Computed values

HfO2 (space group Pca21) / LAK / calculated smallest direct gap: 5.197 eV [measured: HfO2 (monoclinic, P21/c): smallest direct gap 5.61 eV (powder, 300 K, diffuse reflectance)]
L11 CuPt (space group R$\bar{3}$m, No. 166) / PBEsol / density: 16.02 g/cm³ / mean distance to the nearest neighbour: 2.636 Å / lattice constant a: 2.697 Å / lattice constant c: 12.76 Å / mean distance from the Cu site to its 12 nearest neighbours: 2.667 Å [measured: a = 2.7, c = 12.9 Å (L1_1 (rhombohedral, ordered)); CuPt (hongshiite, R-3m): density 15.75 g/cm³]